Calculated properties

When rhombohedral ordered Zn<sub>0.5</sub>Hg<sub>0.5</sub>Se<sub>0.5</sub>Te<sub>0.5</sub> (space group R3m) is calculated with Stillinger-Weber (force field), the C44 is 20.04 GPa, the Poisson's ratio (Hill) is 0.345, the longitudinal acoustic velocity (polycrystalline average) is 3.380 km/s, the transverse acoustic velocity v<sub>T</sub> in polycrystalline form is 1.643 km/s and the elastic Debye temperature θ<sub>D</sub> is 181.7 K.

In experiments on Pd (Fm-3m), the C44 is 71.73 GPa (fcc, single crystal, 300 K, adiabatic), the Poisson's ratio is 0.39 (296 K, annealed), the longitudinal speed of sound is 4540 m/s (fcc, 293 K), the transverse speed of sound is 1.958 km/s (298 K, quasi-isotropic) and the Debye temperature is 274 K (compiled low-temperature limit). When fcc Pd is calculated with PBEsol, the C44 is 77.24 GPa, the Poisson's ratio (Hill) is 0.382, the longitudinal acoustic velocity (polycrystalline average) is 4.773 km/s, the transverse acoustic velocity v<sub>T</sub> in polycrystalline form is 2.087 km/s and the elastic Debye temperature θ<sub>D</sub> is 287.2 K.

We ran PET-OMat-S (machine-learned potential) on tetragonal ordered Ge<sub>0.5</sub>Sn<sub>2.5</sub>N<sub>4</sub> (space group I-4) and found that its C44 is 75.56 GPa, its Poisson's ratio (Hill) is 0.286 and its Vickers hardness (empirical model) is 6.795 GPa.

When tetragonal Ga<sub>4</sub>Pb (space group P4/nbm) is calculated with MACE-MPA-0 (machine-learned potential), the C44 is 2.62 GPa.

When rhombohedral GaNaSTe (space group R3m) is calculated with PET-MAD-S 1.6+D3(BJ) (machine-learned potential), the C44 is 1.87 GPa.

We ran MACE-MPA-0 (machine-learned potential) on tetragonal ZrPbO<sub>2</sub>Se (space group P4/mmm) and found that its C44 is 19.79 GPa, its Poisson's ratio (Hill) is 0.305, its longitudinal acoustic velocity (polycrystalline average) is 4.842 km/s, its transverse acoustic velocity v<sub>T</sub> in polycrystalline form is 2.565 km/s and its elastic Debye temperature θ<sub>D</sub> is 315.7 K.

When CaCuSi (space group P-62m) is calculated with SevenNet-0 (machine-learned potential), the C44 is 38.81 GPa, the Poisson's ratio (Hill) is 0.328, the longitudinal acoustic velocity (polycrystalline average) is 5.413 km/s, the transverse acoustic velocity v<sub>T</sub> in polycrystalline form is 2.738 km/s and the elastic Debye temperature θ<sub>D</sub> is 344.2 K.

When In3Al3PAs5 (space group P3m1) is calculated with PET-OMat-S (machine-learned potential), the C44 is 27.27 GPa.

Experimentally, InAs (F-43m) has a Poisson's ratio of 0.3, a longitudinal speed of sound of 4.35 km/s, a transverse speed of sound of 2.35 km/s and a Debye temperature of 248 K. When rock-salt InAs (space group Fm-3m) is calculated with r²SCAN, the C44 is 22.59 GPa, the Poisson's ratio (Hill) is 0.304, the longitudinal acoustic velocity (polycrystalline average) is 4.103 km/s, the transverse acoustic velocity v<sub>T</sub> in polycrystalline form is 2.177 km/s and the elastic Debye temperature θ<sub>D</sub> is 254.8 K.

When hexagonal BeInAs (space group P6<sub>3</sub>/mmc) is calculated with PET-MAD-S 1.6 (machine-learned potential), the C44 is 5.23 GPa, the Poisson's ratio (Hill) is 0.313, the longitudinal acoustic velocity (polycrystalline average) is 3.394 km/s, the transverse acoustic velocity v<sub>T</sub> in polycrystalline form is 1.770 km/s and the elastic Debye temperature θ<sub>D</sub> is 213.0 K.

We ran PET-OMat-S+D3(BJ) (machine-learned potential) on trigonal ordered InTe<sub>0.375</sub>Se<sub>0.375</sub>S<sub>0.25</sub> (space group P3m1) and found that its C44 is 8.71 GPa.

We ran PET-OMat-S (machine-learned potential) on trigonal MnCdO<sub>2</sub> (space group P3m1) and found that its C44 is 23.14 GPa, its Poisson's ratio (Hill) is 0.395, its longitudinal acoustic velocity (polycrystalline average) is 4.911 km/s, its transverse acoustic velocity v<sub>T</sub> in polycrystalline form is 2.045 km/s and its elastic Debye temperature θ<sub>D</sub> is 275.3 K.